First-principles data

Calculations on Al<sub>3</sub>BP<sub>3</sub>Sb [P3m1] with r²SCAN+SOC yield a density of states within about 0.2 eV of the Fermi energy of 0.136 states/eV per atom.
Calculations on KAlO2 [C2] with vdW-DF3-opt1 yield a mean atomic volume of 18.5 Å^3/atom. Measurements on KAlO2 (Pbca) find a volume of 14.35 Å³/atom (diffraction).
Calculations on Zr<sub>3</sub>PtNi<sub>2</sub>Zn<sub>3</sub> [P-62m] with PET-OMat-S (machine-learned potential) yield an enthalpy of formation of -0.55 eV per atom.
With LDA, we obtain for 2H-VTe2 [P63/mmc] a mean atomic volume of 24.2 Å^3/atom. In experiments on VTe2 (C2/m), the volume is 24.47 Å³/atom (diffraction).